Simulation summary

wurtzite beryllium oxide, under biaxial strain of -1.5% in the (11-20) plane by PET-MAD-S 1.6+D3(BJ) (machine-learned potential) → mean atomic volume 6.6 A^3/atom [experimental value: unstrained BeO (P63mc): volume 6.90 Å³/atom (diffraction)]
K2HgSiSSe3 (Cm) by DFT (PBEsol) → mean atomic volume 27.8 A^3/atom
TaTi3C2 (Pm) by DFT (PBEsol) → formation energy -0.68 eV/atom
AlGaBaSe4 (P4/nbm), under biaxial strain of +0.75% in the (001) plane by r2SCAN+D3(BJ)-ATM+SOC → ΔE vs. the undeformed cell 0.611 meV/atom, average in-plane stress (σxx + σyy)/2 (tensile > 0) 0.452 GPa
W3Hf (P4/mmm) by DFT (PBEsol) → Debye temperature from elastic constants 274.4 K
Y6ZnAg (I4/mmm) by DFT (PBEsol) → density of electronic states g(E) within roughly 0.4 eV on either side of the Fermi level 1.296 states/eV per atom, isotropic shear modulus μ (Hill approximation) 27.95 GPa, aggregate Young's modulus Y (VRH) 70.78 GPa, largest normal-mode wavenumber at the simulation cell's Brillouin-zone center 150.6 cm^-1, E_mix (ref. Y3Zn and Y3Ag, both P4/mmm) 1.233 meV/atom, ν (Hill average) 0.266
Ba (Im-3m), +1.5% biaxial strain in the (001) plane by DFT (r2SCAN) → mean atomic volume 66.2 A^3/atom [experimental value: unstrained Ba (Im-3m): volume 63.44 Å³/atom (300 K, diffraction)]
ZnCaAsCl (R-3m) by rVV10 → directional harmonic mean hole mass ⟨1/mh*⟩⁻¹ 0.284 m0, isotropic shear modulus μ (Hill approximation) 20.66 GPa, aggregate Young's modulus Y (VRH) 51.98 GPa, second-order elastic constant C11 88.72 GPa, second-order elastic constant C12 29.35 GPa
Ir3Mg2Sb (P-3m1) by optPBE-vdW (remark: doubtful: the average over energy may be far from the value at the Fermi level itself, and can even change the other way) → density of electronic states g(E) within roughly 0.2 eV on either side of the Fermi level 0.509 states/eV per atom
ScPt2Si2 (C2/m) by hybrid DFT (HSE06) → frequency of the lowest Γ-point optical mode (negative values denote imaginary frequencies) 91.76 cm^-1
Sn2AgTe3 (Immm) by DFT (LDA) → formation energy -0.17 eV/atom
TaNaOCl4 (C2), under biaxial strain of -0.8% in the (100) plane by DFT (LDA) → mean atomic volume 20.7 A^3/atom
ZnCuY4 (P4/mmm), keeping the Y4AgZn lattice by hybrid DFT (HSE06) (remark: without LO-TO splitting) → highest optical phonon frequency at Γ 147 cm^-1
3C-silicon carbide (F-43m) by DFT (r2SCAN) (remark: without LO-TO splitting) → highest optical phonon frequency at Γ 798 cm^-1 [experimental value: highest zone-centre phonon 797.5 cm⁻¹ (3C (zinc blende), 292 K, FTIR reflectance)]
Ta3AsP2 (P-6m2) by r2SCAN+SOC → density of electronic states g(E) within roughly 0.2 eV on either side of the Fermi level 0.136 states/eV per atom
AlSnRbF6 (P1) by DFT (PBEsol) → lattice constant b 5.490 angstrom, lattice parameter c 5.546 angstrom, density ρ 3.996 g/cm³, mean nearest-neighbour (NN) spacing 1.971 angstrom
IrBaSiO6 (P312), uniaxial [11-20] strain of +1% by DFT (PBEsol) (remark: doubtful; without LO-TO splitting) → highest optical phonon frequency at Γ 734 cm^-1
Ir4NbMg3 (P4/mmm) by PBEsol+SOC → density of electronic states g(E) within roughly 0.2 eV on either side of the Fermi level 0.223 states/eV per atom
wurtzite ZnS (P63mc) by PET-OMat-S+D3(BJ) (machine-learned potential) → mean atomic volume 19.5 A^3/atom [experimental value: volume 19.81 Å³/atom (diffraction)]
ZnCo2ScGe2 (P-3m1) by TPSS (remark: doubtful: it includes the strain energy of another functional's geometry) → formation energy -0.45 eV/atom
scheelite-type scandium vanadate (I41/a) by HISS → calculated band gap Eg 4.95 eV [experimental value: ScVO4 (I41/amd): optical gap 3.49 eV (77 K, lowest band of the luminescence excitation spectrum)]
ZnAg2GeSe4 (I-42m) by hybrid DFT (HSE06) → formation energy -0.41 eV/atom
Nb2Ni (P63/mmc) by hybrid DFT (HSE06) → mean atomic volume 15.4 A^3/atom
ZnIrBa2O6 (Fm-3m), under biaxial strain of -2% in the (001) plane by DFT (PBEsol) (remark: not the ground state) → magnetic moment 0.26 Bohr magnetons per atom